Computed values

Rb2PtCl5 (P4/mmm) by HSEsol → magnetic moment 0.06 μB per atom
BaCrO3 (R-3m) by DFT-r2SCAN → magnetic moment 0.00 μB per atom
RuO(PO4) (C2/c) by DFT-PBE → magnetic moment 0.00 μB per atom
K3Hg2Bi3 (Cmcm) by r2SCAN+rVV10 → magnetic moment 0.00 μB per atom
K2NaAlN2 (Ibam) by DFT-r2SCAN → magnetic moment 0.00 μB per atom
UFeGa (P-62m) by DFT-r2SCAN → magnetic moment 0.20 μB per atom
Ce2Y3Sb3 (P4/mmm) by DFT-PBE → magnetic moment 0.00 μB per atom
GdCu2I5 (C2) by DFT-r2SCAN → magnetic moment 0.88 μB per atom
CsMnFeSb2 (P42/mmc) by DFT-r2SCAN → magnetic moment 0.00 μB per atom
NaY5S8 (I-4) by DFT-r2SCAN → magnetic moment 0.00 μB per atom
CeCo3Ni2 (P6/mmm) by DFT-r2SCAN → magnetic moment 0.70 μB per atom
alpha-UO3 (P-3m1) by r2SCAN+U → magnetic moment 0.00 μB per atom
SrCaRe2O6 (Pmn21) by DFT-r2SCAN → magnetic moment 0.00 μB per atom
PbBiO2I (C2/m) by r2SCAN+rVV10 → magnetic moment 0.00 μB per atom
Hf2N2Te (Fmm2) by DFT-r2SCAN → magnetic moment 0.00 μB per atom
YCo4Ga (P-6m2) by DFT-r2SCAN → magnetic moment 0.94 μB per atom; vs observed: YCo4Ga (alloy, P6/mmm): saturation moment per atom = 0.7167 μB (4 K, magnetisation to 9 T)
K3Bi2(PO4)3 (P63/m) by DFT-r2SCAN → magnetic moment 0.00 μB per atom
Li2Sr2LaN3 (P3m1) by rev-vdW-DF2 → magnetic moment 0.00 μB per atom
KSrAs (P63/mmc) by optB86b-vdW → magnetic moment 0.00 μB per atom
KBaUTe3 (C2/m) by DFT-PBE → magnetic moment 0.50 μB per atom
Ni4O5 (I4/m) by DFT-r2SCAN → magnetic moment 0.00 μB per atom
CsHg4Cl5 (P4/nmm) by r2SCAN+rVV10 → magnetic moment 0.00 μB per atom
Rb7V2F11 (I4/mmm) by r2SCAN+U → magnetic moment 0.00 μB per atom
MnCo3P2 (Pmn21) by DFT-r2SCAN → magnetic moment 0.00 μB per atom